{"formula": "NaInZrF6", "sg": "P312", "case": "on the lattice of NaInTiF6", "xc": "MS-B86bl", "calculated bandgap [eV]": 4.73}
{"formula": "ZrTe2", "sg": "R-3m", "case": "at 3 GPa", "xc": "r2SCAN+D3(BJ)", "calculated bandgap [eV]": 0.00}
{"formula": "Ba2PdCu", "sg": "R3m", "xc": "HISS", "calculated bandgap [eV]": 0.00}
{"formula": "Ca2Zn2Sb2O", "sg": "P63/mmc", "xc": "r2SCAN", "calculated bandgap [eV]": 0.81}
{"formula": "W5Pt", "sg": "Cmmm", "xc": "WC", "calculated bandgap [eV]": 0.00}
{"formula": "YGaCO", "sg": "R-3m", "case": "-4.5% uniaxial strain along [1-100]", "xc": "r2SCAN", "calculated bandgap [eV]": 0.74}
{"formula": "γ-InSe", "sg": "R3m", "xc": "HSE06+D3", "calculated bandgap [eV]": 1.22, "expt.": "band gap 1.35 eV (layered bulk crystal, polytype not specified, optical transmission)"}
{"formula": "SrMn2Sb2", "sg": "P-3m1", "xc": "MS-B86bl", "remark": "not the ground state; doubtful: it relaxed to a cell whose proportions differ from the given one's by over 8%", "calculated bandgap [eV]": 0.00}
{"formula": "Be2CdHgSe4", "sg": "I-4", "xc": "WC", "calculated bandgap [eV]": 1.30}
{"formula": "LaTi2Ge4", "sg": "I4/mmm", "xc": "HISS", "calculated bandgap [eV]": 0.00}
{"formula": "Be2Zn3SSe4", "sg": "R3m", "case": "at 6 GPa", "xc": "r2SCAN", "calculated bandgap [eV]": 2.64}
{"formula": "AgGa2PSe2", "sg": "I-4m2", "xc": "LC-ωPBE", "calculated bandgap [eV]": 6.06}